Simulation summary

When the Cd-Rh-Ni-Pb compound CdRhNiPb (space group No. 216) is calculated with r²SCAN, the lattice constant a is 6.431 Å, the density is 12.02 g/cm³ and the mean distance to the nearest neighbour is 2.785 Å. We ran GGA-PBEsol on lithium scandium nickel silicide (LiScNiSi) (space group No. 216) (under biaxial strain of +2.4% in the (001) plane) (remark: without LO-TO splitting) and found that its highest zone-center phonon frequency is 451 cm⁻¹. When gallium sulfide (GaS) (space group No. 166) (shear strain of +2.25% between the [11-20] and [0001] directions) is calculated with HSE06+D3, the theoretical smallest direct gap is 2.681 eV, the energy relative to the unstrained cell is 0.224 meV/atom and the shear stress is 0.134 GPa. When GaS (3-layer polytype, R-3m) is measured, the band gap is 2.55 eV (film, room-temperature photoluminescence). When cubic CaSiO3 perovskite (space group No. 221) is calculated with GGA-PBEsol, the formation energy is -2.96 eV per atom. When CaSiO3 (P-1) is measured, the formation enthalpy is -1635 kJ/mol (298 K, Kubaschewski's thermochemical tables). We ran r2SCAN+rVV10 on WMo2O8 (space group P-3m1) and found that its volume is 15.1 Å³ per atom. When the Mg-Y-Cu-Zn compound MgYCuZn (space group No. 216) (at the lattice parameters of MgScCuZn) is calculated with r²SCAN, the density of states within about 0.2 eV of the Fermi level is 0.427 states/eV per atom and the mean Fermi velocity is 5.770 10⁵ m/s. We ran r²SCAN on ordered In0.75Al0.25N (space group No. 8) and found that its volume is 14.8 Å³ per atom. We ran r²SCAN on Sc3Ni2Zn (space group P4/mmm) and found that its density of states within about 0.2 eV of the Fermi level is 0.621 states/eV per atom. When ordered Mg0.25Zn0.75Se (space group No. 6) is calculated with HSE, the theoretical band gap is 2.64 eV. We ran LC-ωPBE on Pb3Cd2S2Se3 (space group No. 160) and found that its volume is 24.9 Å³ per atom. We ran GGA-PBEsol on lanthanum rhodium germanide (LaRhGe) (space group No. 109) and found that its elastic constant C33 is 163.0 GPa, its elastic constant C44 is 11.55 GPa, its Drude plasma energy (mean over directions) is 2.296 eV, its Drude plasma energy (in the basal plane) is 2.235 eV, its Drude plasma energy (along c) is 2.414 eV and its resistivity times mean free path, ρλ (mean over directions) is 26.78 10⁻¹⁶ Ω m². We ran MACE-MPA-0+D3(BJ) (machine-learned potential) on B7As2Sb5 (space group No. 160) and found that its lowest optical phonon at the zone centre (negative if imaginary) is 43.44 cm⁻¹.